DFT results

When CaIr₂O₄ (space group Fd3̄m, cubic) is calculated with DFT (r2SCAN), the volume is 12.9 Å^3/atom.

When CeCu₄Ag (space group F4̄3m, cubic) is calculated with DFT (r2SCAN), the volume is 15.4 Å^3/atom.

We ran DFT (PBEsol) on Rb₂SrB₃CN₂ (space group C2, monoclinic) and found that its volume is 25.8 Å^3/atom.

When PdSiSe₃ (space group P4/mnc, tetragonal) is calculated with r2SCAN+rVV10, the volume is 24.1 Å^3/atom.

When ZnAu2SiTe4 (space group P-4) is calculated with hybrid DFT (HSE06), the volume is 39.5 Å^3/atom.

We ran DFT (r2SCAN) on Fe₇Ni₂ (space group P3̄m1, trigonal) and found that its volume is 11.6 Å^3/atom.

When Li₂Sr₃CaY₂Mg₁₀N₁₂ (space group P3m1, trigonal) is calculated with DFT (r2SCAN), the volume is 13.4 Å^3/atom.

When Ti₄NiAg₂ (space group I4/mmm, tetragonal) is calculated with DFT (r2SCAN), the volume is 16.0 Å^3/atom.

We ran DFT (PBEsol) on Sc₂ZrTi₂N₅ (space group R3̄m, rhombohedral) and found that its volume is 10.5 Å^3/atom.

We ran DFT (r2SCAN) on UNbC₂ (space group R3̄m, rhombohedral) and found that its volume is 13.0 Å^3/atom.

When Ra₂AuI₃ (space group P2₁/m, monoclinic) is calculated with r2SCAN+rVV10, the volume is 41.0 Å^3/atom.

We ran r2SCAN+rVV10 on cubic perovskite RbPaO₃ and found that its volume is 16.7 Å^3/atom.

When TiGeSi (space group Cmcm, orthorhombic) is calculated with DFT (r2SCAN), the volume is 15.2 Å^3/atom.

We ran DFT-LDA on Ta₆Pd₁₆Al₇ (space group Fm3̄m, cubic) and found that its volume is 14.7 Å^3/atom.

When SbB₄Br₄ (space group P4/nnc, tetragonal) is calculated with r2SCAN+rVV10, the volume is 23.2 Å^3/atom.

Experimentally, TeO3 (R-3c) has a volume of 11.27 Å³/atom (diffraction). We ran r2SCAN+rVV10 on TeO₃ (space group Fd3̄m, cubic) and found that its volume is 15.6 Å^3/atom.